First-principles data

compound, symmetry, case, expt., method, remark, result
AgMg2OH3, P4/mmm, -, -, GGA-PBEsol, -, atomic volume 11 Å³/atom
CdZn3Te4, P3m1, +1.2% biaxial strain in the (0001) plane, -, bond-order (force field), -, atomic volume 29 Å³/atom
tetragonal NaCuSe, P4/nmm, "+2% uniaxial strain along [110], other dimensions held", -, GGA-PBEsol, without LO-TO splitting, top zone-centre optical mode 187 cm-1
tetragonal AlZrCN, P4/mmm, +0.75% biaxial strain in the (001) plane, -, PET-OMAD-S (machine-learned potential), -, lowest optical phonon frequency at Γ (imaginary shown as negative) 116.5 cm-1
tetragonal Ge5HfN8, I-4, -, -, GGA-PBEsol, -, CBM effective mass 0.22 m0
wurtzite mercury sulfide, P63mc, "-3.6% uniaxial strain along [11-20], other dimensions held", unstrained HgS (P3121): highest zone-centre phonon 342 cm⁻¹ (Raman and infrared spectroscopy), GGA-PBE, without LO-TO splitting, top zone-centre optical mode 281 cm-1
RbNaLi2Cl6, Pmm2, at 1.5 GPa, -, GGA-PBEsol, -, distance from Rb to its farthest first-shell neighbor 3.469 angstrom; (V − V0)/V0 -6.053 %
monoclinic Zr3CN2, C2/m, -, -, r2SCAN+D3(BJ), -, E_f -1.8 eV per atom
GaAlO3, R-3, -, -, GGA-PBE, doubtful: it includes the strain energy of another functional's geometry, E_f -2.4 eV per atom
wurtzite zinc sulphide, -, +3% uniaxial strain along [1-100], "unstrained ZnS (P63mc): hole mass 0.49 m_e (in the basal plane, top)", GLLB-SC, -, orientationally averaged effective hole mass (harmonic average) 0.550 m0
trigonal In2GaAlN4, P3m1, -1.6% biaxial strain in the (0001) plane, -, GFN1-xTB (tight binding), -, atomic volume 15 Å³/atom
Y2GeSiO7, Cm, +3% uniaxial strain along [001], -, GGA-PBE, -, theoretical electronic band gap 4.3 eV